{"formula": "N6 Nb5 Ta1", "sg": "P-6m2", "case": "ε_biax = +2.4% in the (0001) plane", "xc": "MACE-MPA-0 (machine-learned potential)", "E_strain [meV atom⁻¹]": 22.84, "mean in-plane normal stress in the tension-positive convention [GPa]": 13.85}
{"formula": "Hf1 O8 Ti3", "sg": "Cmmm", "case": "ε_biax = -0.5% in the (001) plane", "xc": "HSE06", "theoretical smallest valence-to-conduction band gap at the same k-point [eV]": 3.687}
{"formula": "Cd1 Li1 O4 P1", "sg": "I-4", "case": "ε_biax = -0.8% in the (110) plane", "experimental value": "unstrained Cd1 Li1 O4 P1 (Pna21): volume = 11.54 Å³/atom (diffraction)", "xc": "MACE-MPA-0 (machine-learned potential)", "atomic volume [Å3/atom]": 13.7}
{"formula": "Al1 In1 N2", "sg": "P3m1", "xc": "LDA", "remark": "doubtful", "mean clamped-ion dielectric constant": 6.069}
{"formula": "H3 V1 Zr1", "sg": "Cmcm", "case": "with the lattice vectors of ZrCoH3", "xc": "PBEsol", "density of states within about 0.2 eV of the Fermi energy [states/eV per atom]": 0.538}
{"formula": "Al1 Li1 Te2", "sg": "R-3m", "xc": "SevenNet-l3i5 (machine-learned potential)", "minimum optical phonon frequency ω_min at the Γ point (imaginary modes negative) [cm-1]": 49.87}
{"formula": "Co1 Fe1 Ni2", "sg": "Pmm2", "case": "uniaxial strain ε = +0.5% along [001]", "xc": "LDA", "net magnetic moment μ [Bohr magnetons per atom]": 1.35}
{"formula": "In1 N4 Sc2 Y1", "sg": "P2/m", "case": "uniaxial strain ε = -0.5% along [001]", "xc": "r²SCAN", "theoretical bandgap [eV]": 1.21}